DFT results

* GaAs (P3m1, no. 156), Fe_Ga center, substituted fraction x = 1/18: DFT (PBEsol) (remark: doubtful) ΔE_sub 1.84 eV
* SnBiSbTe4 (R-3m, no. 166): r²SCAN+rVV10 mean atomic volume 33.4 Å³/atom
* 6H-ZnS (P63mc), (10-10) surface, 7.7 Å film: DFT (r2SCAN) conduction band minimum below the vacuum level 3.89 eV; vs observed: ZnS (zincblende, F-43m): electron affinity 3.9 eV
* Ba2SrCdGe4Si (Cm), neutral Ge vacancy (next to 1 Cd and 2 Ge), 27-atom cell: DFT (PBEsol) mean outward NN displacement Δr around the defect -0.027 Å, largest displacement of a host atom 0.236 Å
* Al6PAs5 (Cm, no. 8), Sn_As center (site 3 of 5), substituted fraction x = 1/10: DFT (LDA) (remark: doubtful) M_tot per cell 0.425 μ_B, max. atomic spin moment m_s 0.102 μ_B
* L10 NiPt, (1 1 0) slab, 5.8 Å thick layer: DFT (PBE) γ_surf 2.05 J m⁻²
* demicheleite-(I) (BiSI) (Pnma, no. 62): DFT (PBE) calculated max. energy gap near E_F 1.845 eV, calculated energy of the lowest unoccupied state relative to the highest occupied state 1.845 eV; vs observed: band gap 1.63 eV (band-edge photoluminescence peak at room temperature)
* Li6VBr7Cl (I4mm): DFT (r2SCAN) max. atomic spin moment m_s 2.658 μ_B, E_mix (ref. Li6VCl8 and Li6VBr8, both Fm-3m) 4.125 meV/atom